Crystal  Space group  Case  expt.  Functional  Remark  E_f [eV/atom]
As1 Au2 Ba2 Sn1  #187  -  -  PBEsol  -  -0.81
Cl6 In2 Zr1  #12  -  -  PBEsol  -  -1.42
Al4 As2 Ga1 N3  #1  -  -  PBEsol  -  -0.69
Al1 Ge3 Ni2  #20  -  -  WC  doubtful: it includes the strain energy of another functional's geometry  -0.34
Cu1 Mg1 P1  #186  -  -  PET-MAD-S 1.6+D3(BJ) (machine-learned potential)  -  -0.48
Ag1 Pd1 Zr1  #107  -  -  PBEsol  -  -0.49
Tl2MnSiSe4  I-42m  -  -  r²SCAN  not the ground state  -0.66
In2 Sb2 Se3 Te3  #12  2D form, 1 layer  -  r2SCAN+D3(BJ)  -  -0.27
ordered AlP0.5As0.5  #122  -  -  PBEsol  -  -0.50
Cd1 Cl1 O2 Sb1  #11  -  -  PBEsol  -  -1.28
Cs1 F6 La1 Rb2  #12  -  -  r2SCAN+SOC  doubtful: it includes the strain energy of another functional's geometry  -3.49
InAlPSb  P2221  -  -  SCAN  -  -0.29
Ir2 Sn2 Zn1  #164  -  -  PBEsol  -  -0.20
Cr1 Fe2 Mo3  #38  -  -  SCAN+rVV10  doubtful: it includes the strain energy of another functional's geometry  0.15
Cs2 Fe4 P1 Sb3  #38  -  -  PET-OMat-S (machine-learned potential)  -  -0.11
Al1 Ga3 Pt2 Si2 Sr2  #5  -  -  r²SCAN  -  -0.76
Ba1 Bi3 Li1 O12 Sr3  #166  -  -  PBEsol  -  -1.85
CdTe  Pbca  -  CdTe (F-43m): formation enthalpy = -24.1 kcal/mol  PBEsol  -  -0.34
CaMg4Sn3  P4/mmm  -  -  r2SCAN+SOC  -  -0.35
Mg2 Pd2 Sc1  #164  -  -  r²SCAN  -  -0.63
Pb1 Yb1  #123  -  formation enthalpy = -116.9 kJ/mol (298 K, Knudsen effusion mass spectrometry)  MS-PBEl  doubtful: it includes the strain energy of another functional's geometry  -0.66
La3NdS4F4  I4mm  -  -  PBEsol  -  -3.12
B1 C2 W2  #44  -  -  revTPSS  doubtful: it includes the strain energy of another functional's geometry  0.38
As1 Cu1 F5  #15  2D form, 1 layer  -  LDA  not the ground state; doubtful: it includes the strain energy of another functional's geometry  -1.83
Cd4 S2 Se1 Te1  #82  -  -  LDA  -  -0.56
In2 Rh2 Sn1  #127  -  -  HSE06  doubtful: it includes the strain energy of another functional's geometry  -0.50
Sc4O5  I4/m  -  -  PBEsol  -  -3.34
P2 Ru4 Y1  #136  -  -  PET-MAD-S 1.6 (machine-learned potential)  -  -0.78
Hf1 S3 Se3 Zr2  #8  -  -  rev-vdW-DF2  -  -1.54
MoRuAl  I4mm  -  -  PET-OMat-S (machine-learned potential)  -  -0.37
Zr2AuGe2  P4/mbm  -  -  LDA  -  -0.73
Co1 Fe4 Zr5  #123  -  -  PBEsol  -  -0.25